Simulation summary

* trigonal B2NSb [#164]: rVV10 density of states within about 0.2 eV of the Fermi energy 0.224 states/eV per atom
* MgSnSeTe [P-6m2]: rev-vdW-DF2 mean atomic volume 35.8 Å3/atom
* cubic Mn6AlGaC2 [#225]: CHGNet 0.3.0 (machine-learned potential) mean atomic volume 11.0 Å3/atom
* FeRu [P4/mmm]: PBEsol (remark: doubtful) calculated energy band gap 0.00 eV
* AuCu3-type ThSn3 [Pm-3m], -3% biaxial strain in the (001) plane, other dimensions held: PBEsol (remark: without LO-TO splitting) top zone-centre optical mode 162 1/cm
* InAl3SbAs3 [Cm]: PBEsol bulk elastic modulus 63 GPa
* tetragonal TiVFe2 [#123]: PBEsol cell length a 2.865 Å, c 5.791 Å, mass density 7.356 g/cm^3, mean nearest-neighbour distance 2.473 Å, shortest center-to-vertex distance in the Fe coordination polyhedron 2.456 Å, maximum first-shell Fe–neighbour separation r_max 3.012 Å
* CrMoO6 [P4/mmm]: PBEsol density of states within about 0.2 eV of the Fermi energy 0.473 states/eV per atom, spin polarisation in the vicinity of the Fermi level -16.92 %
* hcp Pt [#194]: GFN1-xTB (tight binding) (remark: doubtful: it relaxed to a cell whose proportions differ from the given one's by over 8%) E − E_fcc -31.21 meV per atom
* hexagonal B2NP [#187], under an applied pressure of 1.5 GPa: LDA mean atomic volume 12.2 Å3/atom
* Bi2SeTe2, isolated sheet, uniaxial strain ε_yy = +2%, y in-plane and ⊥ shortest lattice vector: PBE directionally averaged hole effective mass (harmonic mean) 0.523 mₑ, energy difference ΔE with respect to the unstrained lattice 2.018 meV per atom, 2D uniaxial stress σ (positive in tension) 1.007 N/m
* rock-salt AgF [Fm-3m]: PET-MAD-S 1.6 (machine-learned potential) formation energy -1.16 eV per atom [measured: formation enthalpy = -204.6 kJ/mol (298 K)]
* orthorhombic Co4GeSi [#26], FM state: PBEsol density of states within about 0.4 eV of the Fermi energy 1.078 states/eV per atom, spin polarisation in the vicinity of the Fermi level -9.14 %, maximum spin magnetic moment on a single atom 0.434 μB
* hexagonal perovskite RbNiCl3, (0001) plane strained biaxially by -2.25%: r2SCAN wavenumber of the lowest-lying optical phonon at the Brillouin zone centre (negative if imaginary) 45.99 1/cm
* hexagonal MoSeTe [#186]: LDA wavenumber of the lowest-lying optical phonon at the Brillouin zone centre (negative if imaginary) 30.45 1/cm
* C11b MoSi2, (110) plane strained biaxially by -2%: CHGNet 0.3.0 (machine-learned potential) energy difference ΔE with respect to the unstrained lattice 11.71 meV per atom, mean in-plane stress (negative in compression) -6.914 GPa
* trigonal GaAl2N3 [#156], (0001) plane strained biaxially by +2%: CHGNet 0.3.0 (machine-learned potential) energy difference ΔE with respect to the unstrained lattice 9.134 meV per atom, mean in-plane stress (negative in compression) 6.174 GPa
* Fe6PtNi5 [P4/mmm], -0.8% uniaxial strain along [110]: PET-OMat-S (machine-learned potential) energy difference ΔE with respect to the unstrained lattice 0.279 meV per atom, σ (uniaxial, tension positive) -0.904 GPa
* alpha-quartz SiO2 [#154]: rigid-ion Morse (force field) mean atomic volume 12.7 Å3/atom [measured: volume = 12.55 Å³/atom (diffraction)]
* rhombohedral PtCu2Al [#166]: EAM (force field) (remark: doubtful: it relaxed to a cell whose proportions differ from the given one's by over 8%) wavenumber of the lowest-lying optical phonon at the Brillouin zone centre (negative if imaginary) 67.75 1/cm
* orthorhombic TaVWN3 [#38]: LAK (remark: doubtful: it includes the strain energy of another functional's geometry) formation energy -0.86 eV per atom
* monoclinic LiMn2O3 [#15], (100) plane strained biaxially by +3%: PW91 (remark: not the ground state) net magnetic moment μ 1.45 Bohr magnetons per atom
* trigonal PbSnBi2 [#156], (0001) plane strained biaxially by +0.75%: PW91 calculated energy band gap 0.00 eV
* tetragonal Pb2ZrTiO6 [#99]: PBE cell length a 5.663 Å, c 4.461 Å, mass density 7.539 g/cm^3, mean nearest-neighbour distance 2.043 Å, shortest center-to-vertex distance in the Zr coordination polyhedron 1.964 Å, maximum first-shell Zr–neighbour separation r_max 2.106 Å